DFT results

Within LDA, SrAu5 (space group P6/mmm) (remark: without LO-TO splitting) is found to have a highest Γ-point phonon frequency of 192 cm⁻¹.

orthorhombic VSnS₄ (vanadium tin sulfide) (space group Imma, #74) was studied in PBE (remark: without LO-TO splitting), where its highest Γ-point phonon frequency equals 320 cm⁻¹.

osbornite (TiN) (+3% shear strain between [001] and [110]) was studied in GFN1-xTB (tight binding) (remark: without LO-TO splitting), where its highest Γ-point phonon frequency equals 287 cm⁻¹.

Within PBEsol, tetragonal CaSrPBr (space group P4/mmm, #123) (remark: without LO-TO splitting) is found to have a highest Γ-point phonon frequency of 211 cm⁻¹.

trigonal GaCaSiH (space group P3m1, #156) (on the lattice of CaGaGeH) was studied in LDA (remark: without LO-TO splitting), where its highest Γ-point phonon frequency equals 1175 cm⁻¹.

rutile NiF₂ was studied in PET-OMat-S (machine-learned potential) (remark: without LO-TO splitting), where its highest Γ-point phonon frequency equals 507 cm⁻¹.

Within MACE-MPA-0+D3(BJ) (machine-learned potential), trigonal TiCSi₂O₈ (space group P3, #143) (remark: without LO-TO splitting) is found to have a highest Γ-point phonon frequency of 1167 cm⁻¹.

Within PBE, tetragonal BiLiGe₂O₆ (space group P4/mmm, #123) (at 12 GPa) (remark: without LO-TO splitting) is found to have a highest Γ-point phonon frequency of 920 cm⁻¹.

tetragonal YScGaN₃ (yttrium scandium gallium nitride) (space group I4mm, #107) was studied in MACE-MPA-0 (machine-learned potential) (remark: without LO-TO splitting), where its highest Γ-point phonon frequency equals 574 cm⁻¹.

NiSi (space group Pmmn) (-0.75% biaxial strain in the (001) plane) was studied in PBE (remark: without LO-TO splitting), where its highest Γ-point phonon frequency equals 398 cm⁻¹. When NiSi (Pnma) is measured, the highest zone-centre phonon is 398 cm⁻¹ (film, Raman scattering at room temperature).

tetragonal Sr₂CdWS₆ (strontium cadmium tungsten sulfide) (space group I4/m, #87) was studied in PET-OMat-S (machine-learned potential) (remark: without LO-TO splitting), where its highest Γ-point phonon frequency equals 404 cm⁻¹.

Within PBE, α-MoSi₂ (+0.75% biaxial strain in the (110) plane) (remark: without LO-TO splitting) is found to have a highest Γ-point phonon frequency of 414 cm⁻¹. Experiment gives unstrained MoSi2 (I4/mmm) a highest zone-centre phonon of 440 cm⁻¹ (Raman scattering).

Within GFN1-xTB (tight binding), 4H-Ge (space group P6₃/mmc, #194) (+1.5% biaxial strain in the (10-10) plane) (remark: without LO-TO splitting) is found to have a highest Γ-point phonon frequency of 226 cm⁻¹. When unstrained Ge (diamond, Fd-3m) is measured, the highest zone-centre phonon is 300.7 cm⁻¹ (single crystal, 298 K, Raman scattering).

Within PET-OMAD-S (machine-learned potential), monoclinic GeSi₃C₃Sn (space group Cm, #8) (remark: without LO-TO splitting) is found to have a highest Γ-point phonon frequency of 755 cm⁻¹.

cubic Hf₃N₄ (hafnium nitride) (space group I4̄3d, #220) was studied in PBEsol (remark: doubtful; without LO-TO splitting), where its highest Γ-point phonon frequency equals 789 cm⁻¹.

Within SevenNet-0 (machine-learned potential), ZB InP (-4.5% biaxial strain in the (001) plane, other dimensions held) (remark: without LO-TO splitting) is found to have a highest Γ-point phonon frequency of 297 cm⁻¹. As measured, unstrained InP (zincblende, F-43m) has a highest zone-centre phonon of 308.2 cm⁻¹ (4.2 K, quoted from earlier work).

Within vdW-DF-C09, a nanosheet of P (+1.6% biaxial strain in its plane) (remark: without LO-TO splitting) is found to have a highest Γ-point phonon frequency of 450 cm⁻¹.

GeSi7 (space group Amm2) (on the lattice of SnSi7) was studied in PET-OMat-S (machine-learned potential) (remark: without LO-TO splitting), where its highest Γ-point phonon frequency equals 468 cm⁻¹.

Within PBEsol, tetragonal Cs₂PbSnCl₆ (cesium lead tin chloride) (space group P4/mmm, #123) (remark: without LO-TO splitting) is found to have a highest Γ-point phonon frequency of 242 cm⁻¹.

triclinic Si₂GeN₄ (space group P1, #1) was studied in r²SCAN (remark: without LO-TO splitting), where its highest Γ-point phonon frequency equals 1023 cm⁻¹.

Within PBEsol, trigonal MgPbSeTe (space group P3m1, #156) (remark: without LO-TO splitting) is found to have a highest Γ-point phonon frequency of 275 cm⁻¹.

Within PBEsol, Sr2TiPbO6 (space group Fm-3m) (remark: without LO-TO splitting) is found to have a highest Γ-point phonon frequency of 793 cm⁻¹.

Within PET-OMat-S (machine-learned potential), tetragonal ordered Hf₀.₅Zr₀.₅CuSi₂ (space group P4mm, #99) (remark: without LO-TO splitting) is found to have a highest Γ-point phonon frequency of 349 cm⁻¹.

cubic Li-Mg-Pd-Au compound LiMgPdAu (space group F4̄3m, #216) was studied in PBE (remark: without LO-TO splitting), where its highest Γ-point phonon frequency equals 348 cm⁻¹.